Calculations on HfZr3S8 in I-42m with PBEsol yield a hole conductivity effective mass (directional harmonic mean) of 0.419 m0.

Calculations on wurtzite gallium nitride in P63mc (biaxially strained by +2% in the (0001) plane) with GW (G0W0@PBE) yield a calculated band gap of 2.5 eV. Measurements on unstrained GaN (P63mc) find a band gap of 3.44 eV (direct).

Calculations on GaInP2 in C2/m with PBE yield a density of 5.341 g cm⁻³, a mean nearest-neighbor separation of 2.631 Å, a cell length a of 6.530 Å, a lattice parameter b of 3.791 Å, a c of 6.569 Å and a lattice angle β of the conventional cell of 109.5 degrees.

With PBE, we obtain for Sr2N in R-3m a near-Fermi-level density of states (DOS, window half-width ≈ 0.2 eV) of 0.316 states/eV per atom and a Fermi-surface average of v_F of 4.784 10⁵ m/s.

With LDA, we obtain for Ga4N2PAs in P3m1 (uniaxially strained by +1.5% along [0001]) an average volume per atom of 16 A^3/atom.

With GFN1-xTB (tight binding), we obtain for SiGe in Pmma (biaxially strained by +1% in the (001) plane) a strain energy per atom of 1.644 meV atom⁻¹ and a mean biaxial stress (tension positive) of 1.129 GPa.

With LDA, we obtain for Ge2Ga2O5 in P-3m1 an effective mass of electrons of 0.98 m0.

Calculations on Al2AsSb in Pmn21 (uniaxially strained by -1.5% along [010]) with GLLB-SC yield an effective mass of electrons of 0.34 m0.

Calculations on InGaAl2O6 in R3 (uniaxially strained by -3% along [11-20]) with PBEsol yield an average volume per atom of 10 A^3/atom.

With AM05, we obtain for hexagonal diamond tin in P63/mmc (remark: doubtful) a near-Fermi-level density of states (DOS, window half-width ≈ 0.2 eV) of 0.042 states/eV per atom.

With HSE06@PBE, we obtain for Ga6PAs5 in Cm (biaxially strained by -2.25% in the (001) plane) a calculated band gap of 1.3 eV.

Calculations on a sheet of BiSbSeTe2 with HSE06@PBE (remark: doubtful) yield an EA of 4.2 eV.

Calculations on bcc potassium with PBEsol yield a near-Fermi-level density of states (DOS, window half-width ≈ 0.2 eV) of 0.727 states/eV per atom, a Fermi-surface average of v_F of 8.380 10⁵ m/s, an isotropic shear modulus μ (Hill approximation) of 1.38 GPa, a modulus of elasticity (Hill average) of 3.70 GPa and an elastic constant C44 of 3.02 GPa. Experiment gives it a shear modulus of 1.3 GPa (bcc), a Young's modulus of 3.53 GPa (bcc, 90 K) and a C44 of 1.9 GPa (300 K).

With PBE, we obtain for CoIr in P4/mmm a net spin moment of 0.5 μ_B/atom.

With WC, we obtain for Mn2Ni4ZnGe in C2/m a net spin moment of 1.0 μ_B/atom.

With PBEsol, we obtain for MnPtNi2 in R-3m (remark: not the ground state) an average volume per atom of 12 A^3/atom.

With PBEsol, we obtain for Nb3CrN4 in Imm2 a largest Nb–ligand distance in the first coordination shell of 2.243 Å.

Calculations on Ga2SeS in P-6m2 (-2.4% uniaxial strain along [1-100]) with PBE+D3(BJ) (remark: doubtful) yield an effective mass of electrons of 0.55 m0.

With PET-MAD-S 1.6 (machine-learned potential), we obtain for BaLaAuSi3 in Amm2 a lowest zone-center optical phonon frequency (negative if imaginary) of 39.84 cm^-1.

Calculations on La2Co12P7 in P-6 with PBE yield an average volume per atom of 13 A^3/atom.

Calculations on cupric oxide in P42/mmc (biaxially strained by -0.75% in the (001) plane) with r2SCAN yield a near-Fermi-level density of states (DOS, window half-width ≈ 0.2 eV) of 0.557 states/eV per atom and a Fermi-surface average of v_F of 2.939 10⁵ m/s.

Calculations on copper in Fm-3m with BLYP yield an average volume per atom of 13 A^3/atom. Experiment gives it a volume of 11.79 Å³/atom (293 K, diffraction).

Calculations on GeSiC2 in R3m with GW (G0W0@PBE) yield a calculated minimum direct band gap of 3.556 eV.

With r2SCAN, we obtain for InAgO in P4222 an average volume per atom of 20 A^3/atom.

With LDA, we obtain for SnCdO2 in P21/m an effective mass of electrons of 0.41 m0.

Calculations on rutile hafnium oxide (biaxially strained by -3% in the (001) plane) with LDA yield a strain energy per atom of 28.33 meV atom⁻¹ and a mean biaxial stress (tension positive) of -12.88 GPa.

Calculations on LuPd4P2 in P42/mnm with PBEsol yield a lowest zone-center optical phonon frequency (negative if imaginary) of 42.95 cm^-1.

Calculations on TiMoCoAl5 in P4/mmm with RPBE yield a near-Fermi-level density of states (DOS, window half-width ≈ 0.2 eV) of 0.735 states/eV per atom.

With PBE+D3(BJ), we obtain for W2Mo2S3Se5 in Pm (biaxially strained by -1.2% in the (001) plane) a calculated minimum direct band gap of 1.059 eV.

With PBEsol, we obtain for CsCl-type PdMg in Pm-3m a near-Fermi-level density of states (DOS, window half-width ≈ 0.2 eV) of 0.432 states/eV per atom and a Fermi-surface average of v_F of 6.402 10⁵ m/s.

Calculations on CdZn4Te5 in I-4m2 (biaxially strained by +1.5% in the (001) plane) with PBE yield an average volume per atom of 31 A^3/atom.

With MACE-MPA-0+D3(BJ) (machine-learned potential), we obtain for Cd4ZnSe4Te in R3m an elastic constant C44 of 10.37 GPa, a polycrystalline Poisson's ratio ν (Hill average) of 0.374, a longitudinal sound velocity v_l (polycrystalline) of 3.325 km s⁻¹, a polycrystalline shear wave velocity of 1.491 km s⁻¹ and a Debye temperature from elastic wave velocities of 163.4 K.